First-principles data

21R-silicon carbide (R3m, #160), +1.5% uniaxial strain along [0001] by GFN1-xTB (tight binding) => conduction-band effective mass 0.58 m_e [experimental value: unstrained SiC (alpha, wurtzite, P63mc): electron mass 0.6 m_e (300 K)]
Cu$_4$OS (P$\bar{4}$3m, #215) by DFT (PBEsol) => birefringence (n$_e$ − n$_o$) 0.000
ordered VSe$_{0.5}$Te$_{0.5}$ (C2/m, #12) by DFT (PBEsol) => magnetic moment 0.82 μB per atom
alpha-manganese sulphate, spins ferromagnetic by AM05 => ΔE$_f$ -1.43 eV per atom [experimental value: MnSO4 (Cmcm): formation enthalpy -254.6 kcal/mol (298 K, evaluated from literature data)]
ordered Ge$_{0.75}$Si$_{0.25}$ (P$\bar{6}$m2, #187), +1% uniaxial strain along [0001] by PET-OMAD-S (machine-learned potential) (remark: without LO-TO splitting) => highest-frequency Γ mode without LO–TO splitting 435 cm^-1
HfNb$_3$N$_4$ (R$\bar{3}$m, #166), at 6 GPa by DFT (PBEsol) => ΔV/V -1.798 %
silicon diselenide (SiSe$_2$) (I$\bar{4}$2d, #122) by DFT (PBE) => density 3.744 g cm⁻³, mean nearest-neighbour (NN) spacing 2.314 angstrom, lattice constant a 5.984 angstrom, c lattice constant 9.216 angstrom, mean bond length between the Si site and its 4 nearest neighbours 2.314 angstrom [experimental value: SiSe2 (phase not stated): density 3.665 g/cm³]
Ag3In4Sn (Pm) by DFT (PBE) => atomic volume 23.9 Å³/atom
In5GaN6 (Cm) by DFT-LDA => lattice constant a 12.64 angstrom, b lattice parameter 3.433 angstrom, c lattice constant 8.174 angstrom, density 7.054 g cm⁻³, mean nearest-neighbour (NN) spacing 2.063 angstrom, ∠(a, c) of the conventional cell 105.0 deg
rock salt zinc(II) oxide by HSE03 => calculated smallest direct gap 3.319 eV [experimental value: ZnO (P63mc): band gap 3.4 eV (298 K)]
PdFe (Pm$\bar{3}$m, #221) by DFT (PBE) (remark: not the ground state) => magnetic moment 1.70 μB per atom [experimental value: Fe0.5Pd0.5 (alloy, Fm-3m): saturation moment per atom 1.604 μB]
Pb$_2$TiSnO$_6$ (Pmm2, #25) by SevenNet-0 (machine-learned potential) => atomic volume 13.8 Å³/atom